Calculated properties

Cu3Si [Pmmn]; PET-MAD-S 1.6 (machine-learned potential); mean atomic volume 11.6 Å3/atom
Y2Co3Ru3Ni4 [P6/mmm], 1 + 1 superlattice; PET-OMat-S (machine-learned potential); mean atomic volume 14.7 Å3/atom
VFeNi2 [P4/mmm]; PET-OMat-S (machine-learned potential); mean atomic volume 11.3 Å3/atom
Ba4SeSTe2 [Pmm2]; GGA-PBEsol; mean atomic volume 37.7 Å3/atom
ordered Pd3Se0.5S0.5 [Amm2], superlattice period 1 + 1; HISS; mean atomic volume 16.1 Å3/atom
YGe3 [Cmcm]; r²SCAN; mean atomic volume 20.7 Å3/atom
ordered In0.5Ga0.5P0.5As0.25Sb0.25 [P-4], superlattice period 2 + 2; r²SCAN; mean atomic volume 25.6 Å3/atom
Ti3Zr3CN2 [P-31m], superlattice period 2 + 2; MACE-MPA-0 (machine-learned potential); mean atomic volume 14.6 Å3/atom
ordered Ba0.5Ca0.5Si2 [P6/mmm], superlattice period 1 + 1; rSCAN; mean atomic volume 22.7 Å3/atom
Ir2Ru3Cu3 [P-6m2], superlattice period 1 + 1; r²SCAN; mean atomic volume 13.2 Å3/atom
ZnAg2GeTe4 [I-4]; PET-OMat-S (machine-learned potential); mean atomic volume 31.5 Å3/atom
BiSbTe2Se2 [C2/m], 2 + 2 superlattice; PET-MAD-S 1.6 (machine-learned potential); mean atomic volume 34.4 Å3/atom
GaCuHf [P63/mmc]; HSE; mean atomic volume 16.3 Å3/atom
α-AgGaO2 [R-3m]; HSE; mean atomic volume 12.0 Å3/atom; vs measured: AgGaO2 (Pna21): volume = 13.59 Å³/atom (293 K, diffraction)
Mg2GeSiN4 [I-4]; HSE; mean atomic volume 11.1 Å3/atom
RuMnAs2P2 [P2/m], superlattice period 1 + 1; GGA-PBEsol; mean atomic volume 14.8 Å3/atom